Crystal	Symmetry	System	Method	Theoretical band gap [eV]	measured
CdZnSn2O6	R3	+2.25% uniaxial strain along [0001]	RPBE	1.4	-
HgLiB2C2	P-3m1, No. 164	at 8 GPa	PBE+D3(BJ)	0.0	-
GaInTe2	Pmn2_1, No. 31	-	DFT (LDA)	0.0	-
LuSi2NbO8	I-4m2, No. 119	(001) in-plane biaxial strain of -3%	DFT-PBE	2.7	-
Sc4AlN5	R-3m, No. 166	(0001) in-plane biaxial strain of +2%	DFT-HSE06	1.1	-
ZrHfPbBaO6	Pmmm, No. 47	-	PBE0@PBE	5.7	-
NiMoSi2	P4/mmm, No. 123	-	DFT-PBEsol	0.0	-
AgTlSe2	P3m1	-	vdW-DF-cx	0.0	AgTlSe2 (phase not stated): band gap 0.7 eV
GaIn3Se3S	P3m1, No. 156	(0001) in-plane biaxial strain of +2.25%, no out-of-plane cell relaxation	HSE06@PBE	0.7	-
TiBi2HgO6	P4mm, No. 99	at 6 GPa	DFT-r2SCAN	2.3	-
corundum-type Mg4Ta2O9	P-3c1	-1.2% biaxial strain in the (11-20) plane	HSE06@PBE	6.1	-
Y2PdInSi4	P4/mmm	-	PBE+SOC	0.0	-
MoHfO4	Pc, No. 7	-	DFT-PBEsol	0.0	-
CrTaP8	C2, No. 5	-	DFT-PBEsol	0.0	-
Ga2InAlO6	P-3m1, No. 164	-	DFT-PBE	2.3	-
Ti6BSi2	P-62m	+3% shear strain between [1-100] and [0001]	AM05	0.0	-
ZnTe (zinc telluride)	Cmcm, No. 63	-	HSEsol	0.0	ZnTe (F-43m): band gap 2.3 eV (300 K)
beta-gallium(III) oxide	C2/m, No. 12	-	GLLB-SC	4.2	band gap 4.8 eV
AlScY2N4	R-3m, No. 166	(10-10) in-plane biaxial strain of +1.5%, no out-of-plane cell relaxation	DFT (LDA)	0.2	-
ZrTiO4 (zirconium titanate)	P2_1/m, No. 11	-	DFT-PBE	2.8	ZrTiO4 (alloy, Pbcn): band gap 3.65 eV (diffuse reflectance at room temperature)
Al7GaN8	Pmm2, No. 25	-	TPSS	3.2	-
Mg4GeSiO8	P3m1, No. 156	+0.8% [0001] uniaxial strain	DFT-PBEsol	3.9	-
C (carbon)	Ia-3, No. 206	-	DFT-r2SCAN	2.7	C (adamantine): band gap 5.6 eV (300 K)
CuNaTe	P4/nmm, No. 129	-	r2SCANh	1.8	-